First-principles data

| formula | symmetry | system | functional | remark | result | experiment |
|---|---|---|---|---|---|---|
| LaSAt | R-3m | - | DSH | - | theoretical largest energy gap near the Fermi level 3.693 eV; theoretical ε(lowest unoccupied) − ε(highest occupied) 3.693 eV | - |
| HfMgO6Y2 | P21/c | - | HISS | - | theoretical largest energy gap near the Fermi level 7.304 eV; theoretical ε(lowest unoccupied) − ε(highest occupied) 7.304 eV | - |
| orthorhombic calcium stannate | - | Pb_{Sn} center, 1 of 8 replaced | HSE06 | - | theoretical largest energy gap near the Fermi level 3.665 eV; theoretical ε(lowest unoccupied) − ε(highest occupied) 3.665 eV | undoped CaSnO3 (Pnma): optical gap = 4.44 eV (at an unstated temperature) |
| red lead | Pbam | Pt_{Pb} center (site 2 of 2), 1 of 12 replaced | HSE06 | - | theoretical largest energy gap near the Fermi level 1.803 eV; theoretical ε(lowest unoccupied) − ε(highest occupied) 1.803 eV | undoped Pb3O4 (red lead, P42/mbc): band gap = 2.25 eV |
| Cu2ZnGeTe4 | I-4 | - | revM06 | doubtful | theoretical largest energy gap near the Fermi level 2.271 eV; theoretical ε(lowest unoccupied) − ε(highest occupied) 2.271 eV | - |
| HfPtSe8Sn2 | - | 2D sheet | HSE06 | - | theoretical largest energy gap near the Fermi level 1.623 eV; theoretical ε(lowest unoccupied) − ε(highest occupied) 1.623 eV | - |
| K2Li3I5 | C2/m | Zn substituting for Li (4-fold site), 1 in 9 | HSE06+SOC | - | theoretical largest energy gap near the Fermi level 2.201 eV; theoretical ε(lowest unoccupied) − ε(highest occupied) 1.105 eV; net μ_spin per cell 0.994 μ_B; max. atomic spin moment m_s 0.321 μ_B; maximum absolute local orbital moment 0.005 μ_B | - |
| AlO6ScY2 | P21/c | - | HISS | - | theoretical largest energy gap near the Fermi level 7.267 eV; theoretical ε(lowest unoccupied) − ε(highest occupied) 7.267 eV | - |